Crystal  Symmetry  Case  Method  Remark  Calculated band gap [eV]  experiment
(110)-oriented WSiO<sub>4</sub> surface  #109  thickness t = 8.7 Å  PBE  -  0.36  -
(010)-oriented Y<sub>2</sub>InSc<sub>2</sub>N<sub>5</sub> surface  #71  thickness t = 7.0 Å  PBEsol  -  0.66  -
(10-10)-oriented Bi<sub>2</sub>YLi<sub>3</sub> surface  #164  thickness t = 12.1 Å  PBEsol  -  0.00  -
Janus SnSSe  P3m1  sheet, 4 layers  HSE06@PBE  -  1.07  SnSSe (alloy, P-3m1): band gap = 1.59 eV (nanostructure, diffuse reflectance)
Al<sub>4</sub>AsP<sub>2</sub>Sb  #25  -  PBEsol0  -  1.92  -
In<sub>2</sub>PO<sub>5</sub>  #2  -  HSE06  -  3.01  -
Li<sub>4</sub>SiGeO<sub>6</sub>  #8  -  PW91  -  3.86  -
(0001)-oriented CrSr<sub>3</sub>N<sub>3</sub> surface  #176  thickness t = 7.9 Å  PBEsol  doubtful  0.00  -
TiS3  P21/m  sheet, 2 layers  LDA  -  0.15  bulk TiS3 (P21/m): band gap = 0.9 eV (77 K, photocurrent spectroscopy)
orthorhombic PtSi  Pnma  (100) surface, 14.0 Å film  PBE  -  0.00  bulk PtSi (B31, Pnma): band gap = 0 eV (a metal, no gap)
SnHf<sub>2</sub>SiO<sub>8</sub>  #119  -  HSE06@PBE  -  5.32  -
GaRbO<sub>2</sub>  #141  -  PBEsol  -  2.58  -
Ge3SnSi2N8  Pm  -  PBEsol  -  2.15  -
PbMgO<sub>2</sub>  #99  two-dimensional (2D) nanosheet, 4-layer  rev-vdW-DF2  -  1.82  -
Mo  Im-3m  (110) surface, 6.6 Å film  PBEsol  -  0.00  bulk Mo (Im-3m): band gap = 0 eV (a metal, no gap)
(100)-oriented SnPbSTe surface  #59  thickness t = 8.7 Å  HSE06  -  0.98  -
(111)-oriented cubic cadmium fluoride surface  -  thickness t = 15.9 Å  PBEsol  -  2.83  bulk CdF2 (Fm-3m): band gap = 8.0 eV (approximate)
(010)-oriented titanium orthosilicate surface  #31  thickness t = 9.0 Å  HSEsol  -  4.49  -
WSSe  #160  two-dimensional (2D) nanosheet, 2-layer  PBE+D3(BJ)  -  1.08  WSSe (R3m): optical gap = 1.77 eV (film, 1 layer, 295 K, micro-photoluminescence peak)
(010)-oriented CoFe<sub>3</sub> surface  #71  thickness t = 5.9 Å  PBEsol  -  0.00  -
PtBaSi  -  (001)-oriented film, film thickness ~10 Å, plane indexed on the ordered lattice, Ge replacing the outermost Pt atoms  PBEsol  -  0.00  -
rock-salt BaO  Fm-3m  (001) surface, 5.5 Å film  r²SCAN  -  2.24  bulk BaO (cubic, Fm-3m): band gap = 3.8 eV (300 K)
(100)-oriented Ga<sub>2</sub>PAs surface  #31  thickness t = 5.9 Å  HSE06@PBE  -  1.62  bulk GaP0.5As0.5 (alloy, F-43m): band gap = 2.05 eV
(11-20)-oriented Al<sub>2</sub>AsSb surface  #156  thickness t = 8.4 Å  HSEsol  -  1.93  -